compound, symmetry, system, method, remark, result, lab value
tetragonal GaAg2EuGe, I4mm, -, HSE06, -, calculated band gap 0.00 eV, -
GaAlPBi, P-4m2, -, r²SCAN, -, volume 25.6 Å³ per atom, -
cubic CuTi3, Fm-3m, -, HSE06, "doubtful: the cells may be in different spin or electronic states, so their differences needn't come from the stated change", net moment 1.26 μB per atom, -
rhombohedral MoZn3O6, R3, -2% (0001) biaxial strain, PBEsol, without LO-TO splitting, top optical phonon 788 cm⁻¹, -
3R-WS2, R3m, +1.2% shear strain between [11-20] and [1-100], rVV10, -, energy relative to the unstrained cell 0.723 meV/atom; shear stress 1.040 GPa, -
Ti3MoSi2, Fmm2, -, HSE06, -, volume 14.9 Å³ per atom, -
hexagonal manganese ditelluride (MnTe2), P63/mmc, -, r2SCAN+rVV10, not the ground state, volume 26.6 Å³ per atom, MnTe2 (Pa-3): volume 27.89 Å³/atom (diffraction)
orthorhombic CuIrHf, Cmcm, -, AM05, -, density of states within about 0.2 eV of the Fermi level 0.568 states/eV per atom, -
BeZnCd4Se6, Cm, -, r2SCAN+SOC, -, energy of formation -0.79 eV per atom, -
cubic ZnCuTiMg, F-43m, at 10 GPa, OFR2, -, volume 13.7 Å³ per atom, -
rutile SnO2, P42/mnm, +0.75% biaxial strain in the (100) plane, HSE06, -, "calculated smallest direct gap 2.836 eV; energy relative to the unstrained cell 1.272 meV/atom; mean in-plane stress, positive in tension 2.248 GPa", SnO2 (P42/mnm): band gap 3.7 eV (n-type)
tetragonal AlGaInBSb4, I-4, -, r²SCAN, -, energy of formation -0.01 eV per atom, -
tetragonal ordered Al0.25Ga0.75N, I-42m, -, r²SCAN, -, static permittivity 9.4, -
monoclinic InK4I3Br2, C2/m, "+3% strain along [010], no Poisson relaxation", PBEsol, -, lowest optical phonon at the zone centre (negative if imaginary) 13.64 cm⁻¹; mean electronic relative permittivity 3.442; long-wavelength refractive index (mean over directions) 1.855, -
tetragonal La2SrSe2F4, I4/mmm, at the lattice parameters of SrLa2S2F4, GW (G0W0@HSE06), -, calculated smallest direct gap 2.979 eV, -
CaAuF5, P-1, -, PBEsol, -, volume 17.5 Å³ per atom, -
tetragonal Al2GaN3, P4/nmm, -, PET-OMat-S+D3(BJ) (machine-learned potential), -, volume 8.7 Å³ per atom, -
orthorhombic In3AuNi2, Cmmm, -, rMGGAC, -, calculated band gap 0.00 eV, -
rhombohedral Al2NP, R3m, -, vdW-DF-C09, -, lowest optical phonon at the zone centre (negative if imaginary) 146.5 cm⁻¹, -
tetragonal Rh4TiZn3, P4/mmm, -, PBEsol, -, elastic constant C33 287.3 GPa; elastic constant C44 109.6 GPa; Poisson's ratio (Hill average) 0.318; longitudinal speed of sound in a polycrystal 5.643 km/s; transverse speed of sound in a polycrystal 2.918 km/s; elastic Debye temperature 410.0 K, -
orthorhombic Ir4Ti3HfY2, C222, -0.8% uniaxial strain parallel to [100], PET-OMAD-S (machine-learned potential), without LO-TO splitting, top optical phonon 322 cm⁻¹, -
rhombohedral Cd4HgS2Se3, R3m, -, PET-OMat-S (machine-learned potential), -, volume 28.5 Å³ per atom, -
WN, Cm, -, r²SCAN, -, resistivity at 300 K 26.0 μΩ cm, -
Ta2ZrCN2, Pm, -, HISS, -, calculated band gap 0.00 eV, -